Be2HgZnTe2Se2 (Cm) | DFT-PBEsol (remark: doubtful: the gap is so narrow that the bands may be inverted) | directional harmonic mean hole mass ⟨1/mh*⟩⁻¹ 0.217 m_0
MnBiS2Cl (Pnma) | MACE-MPA-0 (machine-learned potential) (remark: not the ground state) | atomic volume 23.5 Å³ per atom [measured: volume = 22.68 Å³/atom (diffraction)]
Hf5NbFe4 (P4/mmm) | DFT-HSE06 | mean density of states in a window of roughly ±0.2 eV centred on EF 0.268 states/eV per atom
Co2PdNi (P-6m2), Ga substitutional on Ni (Ga_Ni), dopant: Ga, 25% | OFR2 | mean density of states in a window of roughly ±0.4 eV centred on EF 1.006 states/eV per atom | spin polarisation near the Fermi level -63.54 % | M_tot per cell 16.99 Bohr magnetons | max. atomic spin moment ms 1.850 Bohr magnetons
ZrTiPd (I4mm) | EAM (force field) (remark: doubtful: it relaxed to a cell whose proportions differ from the given one's by over 8%; without LO-TO splitting) | highest-frequency Γ mode without LO–TO splitting 222 cm^-1
ZrPt2Se5Te (Cm) | optB88-vdW (remark: doubtful) | CBM effective mass 0.58 m_0
Ca2Pd3Zn (R-3m), Zr substitutional on Ca (Zr_Ca), substituted fraction x = 1/8 | BLYP | mean density of states in a window of roughly ±0.4 eV centred on EF 0.473 states/eV per atom
CaZn2Al2 (I4/mmm), (100) slab, 8.2 Å slab | HISS (remark: doubtful) | mean density of states in a window of roughly ±0.2 eV centred on EF 0.371 states/eV per atom
cadmium silicon phosphide chalcopyrite, Na substitutional on Cd (Na_Cd), substituted fraction x = 1/8 | DD-PBE0 | computed HOMO-LUMO energy gap ΔEHL 0.000 eV | M_tot per cell 0.977 Bohr magnetons | max. atomic spin moment ms 0.088 Bohr magnetons
ZrCoSi (P21/m), (010) slab, 5.7 Å slab | DFT-PBEsol | work function φ 4.24 eV
MgMnBi2S4Br2 (C2/m), (010) surface, 7.8 Å film | PET-OMat-S (machine-learned potential) (remark: not the ground state) | specific surface energy 0.30 J m-2
ZrTa4C5 (I4/mmm), W substitutional on Ta (W_Ta) (site 2 of 2), substituted fraction x = 1/20 | r2SCAN+SOC | mean density of states in a window of roughly ±0.4 eV centred on EF 0.287 states/eV per atom
TaBSe (R-3m), sheet, 1 layer | rev-vdW-DF2 (remark: doubtful) | work function φ 4.84 eV
MgLa2Pd2 (P4/mbm), neutral Pd vacancy, 30-atom cell, from the pure elements | DFT-PBEsol | formation enthalpy 1.73 eV
NaBH3 (P-1), neutral B vacancy (V_B), calculated in a cell of 60 atoms | DFT-HSE06 | avg. 1NN radial relaxation around the defect (+ outward, − inward) -0.510 Å | maximum host-atom displacement 1.584 Å
CaAgRhH6 (F-43m), Ir substitutional on Rh (Ir_Rh), substituted fraction x = 1/4 | DFT-HSE06 | computed largest Eg near the Fermi energy 3.341 eV | computed HOMO-LUMO energy gap ΔEHL 3.341 eV